First-principles data

- NaLi4InO4 in P2/m: r2SCAN+rVV10 indirect-exciton binding energy Eb with phonon screening included 0.2057 eV, phonon-screened binding energy Eb of the lowest-energy exciton 0.2057 eV, radius of the lowest-energy exciton including ionic screening 4.8 Å, relative reduction in the lowest exciton's binding energy due to phonon screening 62 %, upper phonon energy cutoff capturing nine-tenths of the lattice contribution to screening 86 meV
- Nb6NiPd in Pm-3: r2SCAN+rVV10 net magnetization 0.00 μB per atom
- Sc2(CN2)3 in P6_322: DFT (r2SCAN) net magnetization 0.00 μB per atom
- L-SbOF: the Bethe-Salpeter equation (on r2SCAN's bands) BSE-calculated electron–hole binding energy of the lowest-lying spin-singlet exciton 0.505 eV, first bright exciton energy above S1 38 meV, offset above S1 of the lowest singlet exciton that is not optically dark 38 meV, E(S1) − E(T1) 582.5 meV
- YCr2Ga in Fm-3m: hybrid DFT (HSE06) calculated band gap 0.95 eV
- NaAgAs2S4 in C2: DFT (r2SCAN) E_f -0.41 eV/atom
- orthorhombic YCoO3: Boltzmann equation in r2SCAN+U average lattice thermal conductivity at 300 K from the Boltzmann transport equation with r2SCAN+U 10.85 W/(m·K), relative contribution of phonon coherences to the lattice thermal conductivity at 300 K (BTE, r2SCAN+U) 4 %
- MnWO4 in P2/c: DFT-PBEsol direction-averaged CLTE (PBEsol, full QHA, T = 300 K) 9.0 ppm/°C, PBEsol percentage of the other modes' thermal expansion cancelled at 300 K by phonons that stiffen on expansion 0.0 %, (∂P/∂T)_V (300–1000 K, PBEsol) 3.72 MPa/K [lab value: linear thermal expansion coefficient = 7.7 10⁻⁶/K]
- Be3As2 in Pn-3m: r2SCAN+rVV10 mean atomic volume 14.7 Å³/atom
- Na3LuF6 in P-1: DFT (r2SCAN) net magnetization 0.00 μB per atom
- RbCu2Si in R-3m: DFT (r2SCAN) electrical resistivity at 300 K 20.9 μΩ·cm
- Cs8Ta7SbF48 in R-3: DFT (r2SCAN) static εr 6.7
- Cs2LiVO4 in Cmc2_1: DD-r2SCANH with spin-orbit coupling minimum direct energy gap less the fundamental gap with the dielectric-dependent hybrid DD-r²SCANH 0.07 eV
- YbBe2Si2 in I4/mmm: DFT (r2SCAN) E_f -0.35 eV/atom
- Be2B3 in R-3m: r2SCAN+rVV10 mean atomic volume 7.1 Å³/atom
- Zn2PBr in Pna2_1: DFT (r2SCAN) volumetric mass density 4.27 g cm⁻³, E_hull (compound itself excluded from the hull) 3 meV atom⁻¹, cohesive energy 2.49 eV/atom
- CaIn4Sn3 in P4/mmm, wavelength: 532, thickness: 10: DFT-PBE chroma 1, total solar absorptance of a smooth, flat surface 16 %, luminous transmittance in daylight (10 nm film) 16 %, hyperbolic window width ΔE 0.00 eV, absolute reflectance anisotropy between polarizations at 532 nm 1 points
- K2Pt2B in Fd-3m, wavelength: 633, thickness: 10: PBEsol, from the optical spectrum free-carrier plasma energy 3.21 eV
- NaBiS2 in I41/amd: r2SCAN+rVV10 hole effective mass in the heaviest direction 1.74 m₀, splitting between the top two valence bands at the VBM 0.59 eV, minimum energy separation to the next conduction band for states near the CBM 0.00 eV, smallest separation ΔE_min to the next band for near-edge hole states 0.26 eV, larger of the average electron and hole effective masses 0.17 m₀
- ErSc3O6 in Pcca: DFT-PBEsol E_f -3.65 eV/atom
- PbMoO4 in I4_1/amd: r2SCAN+rVV10 mean atomic volume 16.9 Å³/atom [lab value: PbMoO4 (I41/a): volume = 14.90 Å³/atom (diffraction)]
- CaYHg2 in Fm-3m: DFT (r2SCAN) net magnetization 0.00 μB per atom
- LiTiNb2In2 in P4/mmm: DFT (r2SCAN) volumetric mass density 6.96 g cm⁻³, cohesive energy 4.09 eV/atom, density of states at the Fermi level 0.80 per eV per atom
- PbY4Ge3O14 in R-3m: DFT (r2SCAN) E_f -2.71 eV/atom
- ThAuCd in P-62m: DFT (r2SCAN) volumetric mass density 12.42 g cm⁻³, cohesive energy 4.06 eV/atom, density of states at the Fermi level 0.734 per eV per atom
- AgTl3Bi in Amm2: DFT (r2SCAN) calculated band gap 0.00 eV
- RbAsF6 in R-3: r2SCAN, of the electrons alone, at long wavelengths birefringence δ 0.012, refractive index 1.421
- Cr2GeSe4 in C2/m: r2SCAN+rVV10, averaged at 300 K avg. mh* 0.52 m₀
- Ra2HfO4 in I4/mmm: hybrid DFT (HSE06) mean atomic volume 17.6 Å³/atom
- LiMgPdIn in F-43m: DFT (r2SCAN) electrical resistivity at 300 K 5.6 μΩ·cm
- KNbO3 in R3: hybrid DFT (HSE06) calculated band gap 4.79 eV
- NiGeSe in Pca2_1: DFT (r2SCAN) net magnetization 0.00 μB per atom